{"formula": "indium gallium phosphide (In2GaP3)", "sg": "Immm", "case": "using the In2GaAs3 cell parameters", "xc": "GGA-PBEsol", "density of states within about 0.2 eV of the Fermi level [states/eV per atom]": 0.615}
{"formula": "Hf5Ga3", "sg": "P63/mcm", "xc": "GGA-PBEsol", "volume [Å³/atom]": 19, "experiment": "volume 19.48 Å³/atom (diffraction)"}
{"formula": "MoNbAs3", "sg": "C2/m", "case": "-0.8% biaxial strain in the (100) plane", "xc": "r²SCAN", "volume [Å³/atom]": 18}
{"formula": "In2B2As3Sb", "sg": "Fmm2", "xc": "r²SCAN", "density of states within about 0.2 eV of the Fermi level [states/eV per atom]": 0.042}